Calculated properties

Crystal, Space group, Case, Theory, Calculated band gap [eV], measured
monoclinic benzene (C6H6), -, -, SCC-DFTB+LJ (tight binding), 5.29, -
TaAg3, "P4/nmm, tetragonal", -, r²SCAN, 0.00, -
PbAg2AlSe4, "I222, orthorhombic", -, HSE06, 0.00, -
PtCu2Te6, "P-31m, trigonal", -, PBEsol+DMFT, 0.00, -
monoclinic ZrO2, P21/c, +3% shear strain between [010] and [100], HSE06, 5.30, unstrained ZrO2 (P21/c): band gap = 5.5 eV
C22H18B2, "P21/c, monoclinic", -, HSE06+D3, 2.95, -
Zr2TiSe3Te3, "P3m1, trigonal", at 3 GPa, HSE03, 0.00, -
Ni2SiO4, Fd-3m, -, r²SCAN, 2.32, -